formula & symmetry & system & method & remark & result & observed \\
\hline
RbPtO6Cl & P312 & - & SevenNet-0 (machine-learned potential) & - & B$_0$ 62 GPa & - \\
defect chalcopyrite ZnGa$_2$Se$_4$ & - & - & DFT (PBEsol) & without LO-TO splitting & maximum zone-center phonon frequency (no LO-TO splitting) 254 cm^-1 & highest zone-centre phonon = 259 cm⁻¹ (room-temperature Raman) \\
WRu$_2$Ag & Ama2, no. 40 & on the lattice of WRu2Ir & DFT (PBEsol) & - & resistivity ρ at 300 K 37.2 μΩ-cm & - \\
Sn$_2$Ge$_3$S$_2$Se$_3$ & R3m, no. 160 & at 0.5 GPa & DFT (PBEsol) & - & min. optical phonon freq. at Γ (imag. as negative) 14.75 cm^-1 & - \\
TaFeNiAl & I-4m2, no. 119 & - & PBEsol+DMFT & - & highest long-lived on-site d-electron moment in the paramagnetic (PM) phase 0.664 μ_B; highest instantaneous on-site magnetic moment of the d electrons 1.778 μ_B; mass enhancement factor 1.677 & - \\
Cs$_2$OsO$_2$F$_4$ & C2/m, no. 12 & -1.2% uniaxial strain along [001] & DFT (r2SCAN) & - & a 10.71 angstrom; b-axis length 6.383 angstrom; c 4.927 angstrom; crystal density 5.564 g/cm^3; average nearest-neighbor distance 2.154 angstrom; shortest O–X distance (X in the first shell) 1.737 angstrom & - \\
InAl3N3As & Pm & at 8 GPa & DFT (r2SCAN) & without LO-TO splitting & maximum zone-center phonon frequency (no LO-TO splitting) 764 cm^-1 & - \\
VAuGa & P-62m, no. 189 & - & MACE-MPA-0 (machine-learned potential) & not the ground state; doubtful: it relaxed to a cell whose proportions differ from the given one's by over 8% & B$_0$ 116 GPa & - \\
Ti$_3$Co$_2$Ag & P4/mmm, no. 123 & - & DFT (PBEsol) & - & magnetization M 0.31 μ_B/atom & - \\
SrZrO3 & R-3c & - & MACE-MPA-0 (machine-learned potential) & - & average volume per atom 14.4 Å³/atom & SrZrO3 (Pnma): volume = 13.79 Å³/atom (diffraction) \\
Y3PSe2 & C2/m & - & DFT (r2SCAN) & - & average volume per atom 23.6 Å³/atom & - \\
Mn3Si2Al & Cmmm & on the lattice of Mn3Ga2Al & PBEsol+DMFT & - & highest long-lived on-site d-electron moment in the paramagnetic (PM) phase 2.506 μ_B; highest instantaneous on-site magnetic moment of the d electrons 2.930 μ_B & - \\
MgPdCuGe & F-43m, no. 216 & - & DFT (PBEsol) & - & DOS near E$_F$ (about ±0.2 eV) 0.280 states/eV per atom; average Fermi velocity 8.911 10⁵ m/s; VRH shear modulus G 19.06 GPa; isotropic Young's modulus in the Voigt–Reuss–Hill (VRH) scheme 54.13 GPa; single-crystal elastic constant C11 119.0 GPa; single-crystal elastic constant C12 110.0 GPa & - \\
Sn$_2$Si$_3$C$_4$Ge & R3m, no. 160 & at 3 GPa & DFT (r2SCAN) & - & average volume per atom 14.2 Å³/atom & - \\
CdAl$_2$S$_4$ & R-3m, no. 166 & - & DD-r²SCANH & - & theoretical direct gap E$_g$,dir 3.337 eV & CdAl2S4 (I-4): band gap = 3.82 eV (single crystal, 295 K, transmittance and reflectance) \\
AlB$_2$N$_3$ & P3m1, no. 156 & at 10 GPa & DFT (r2SCAN) & - & average volume per atom 7.2 Å³/atom & - \\
ordered In$_{0.4}$Al$_{0.6}$As & I-4m2, no. 119 & - & DFT (r2SCAN) & - & average volume per atom 25.0 Å³/atom & - \\
Ti3VC2Ga2 & P3m1 & - & MACE-MPA-0 (machine-learned potential) & - & min. optical phonon freq. at Γ (imag. as negative) 90.85 cm^-1 & - \\
BaPdGe$_3$ & Fmm2, no. 42 & - & SCAN+rVV10 & - & DOS near E$_F$ (about ±0.4 eV) 0.328 states/eV per atom & - \\
YLu$_5$Al$_2$O$_2$ & I4/mmm, no. 139 & - & DFT (PBEsol) & - & B$_0$ 96 GPa & - \\
Mg$_2$CdZnTeSe$_3$ & Pmm2, no. 25 & - & DFT (PBEsol) & - & electron effective mass m* 0.13 m0 & - \\
Ti$_2$SnN & R3m, no. 160 & - & DFT (r2SCAN) & - & enthalpy of formation -1.15 eV atom⁻¹ & - \\
HfZrIn & P4/nmm, no. 129 & -3.6% biaxial strain in the (110) plane & hybrid DFT (HSE06) & without LO-TO splitting & maximum zone-center phonon frequency (no LO-TO splitting) 218 cm^-1 & - \\
CuNiGe$_3$O$_8$ & Cm, no. 8 & -2.25% biaxial strain in the (100) plane, other dimensions held & DFT (r2SCAN) & - & min. optical phonon freq. at Γ (imag. as negative) 163.1 cm^-1 & - \\
CaRhGa & P4/nmm, no. 129 & - & DFT-LDA & - & DOS near E$_F$ (about ±0.2 eV) 0.327 states/eV per atom & - \\
SnBr$_4$ & I-42m, no. 121 & - & HSE06+D3 & - & crystal density 3.541 g/cm^3; average nearest-neighbor distance 2.448 angstrom; a 5.984 angstrom; c 11.48 angstrom; ⟨d$_{NN}$⟩ (Sn site, 4-fold coordination) 2.448 angstrom & SnBr4 (P21/c): density = 3.7 g/cm³ (298 K) \\
chalcopyrite CuInSe2 & I-42d & - & DFT (r2SCAN) & - & a 5.805 angstrom; c 11.67 angstrom; crystal density 5.679 g/cm^3; average nearest-neighbor distance 2.473 angstrom; average distance between In and its 4 nearest neighbours 2.621 angstrom & a = 5.78 Å (chalcopyrite, 300 K), density = 5.77 g/cm³ (chalcopyrite) \\
HfMo$_2$CN$_2$ & I4mm, no. 107 & - & MACE-MPA-0 (machine-learned potential) & - & single-crystal elastic constant C44 95.40 GPa; Poisson's ratio (Voigt–Reuss–Hill average) 0.333; polycrystalline longitudinal elastic wave velocity v$_l$ 6.968 km/s; transverse elastic wave velocity in the polycrystal 3.486 km/s; Debye temperature Θ$_D$ from the average sound velocity 523.3 K & - \\
Cd3HgSb4AsP3 & Cm & - & rSCAN & - & DOS near E$_F$ (about ±0.4 eV) 0.367 states/eV per atom & - \\
InB$_4$PSb$_2$As$_2$ & P1, no. 1 & - & DFT (r2SCAN) & - & ε$_s$ 13.2 & - \\
fluorite-type CoSi$_2$ & - & - & PET-OMAD-S (machine-learned potential) & - & polycrystalline longitudinal elastic wave velocity v$_l$ 7.755 km/s; transverse elastic wave velocity in the polycrystal 4.057 km/s; Debye temperature Θ$_D$ from the average sound velocity 582.2 K & Debye temperature = 520 K (calorimetric, low-temperature specific heat) \\
MnAu$_5$ & P-62m, no. 189 & at 9 GPa & DFT (PBEsol) & without LO-TO splitting & maximum zone-center phonon frequency (no LO-TO splitting) 195 cm^-1 & - \\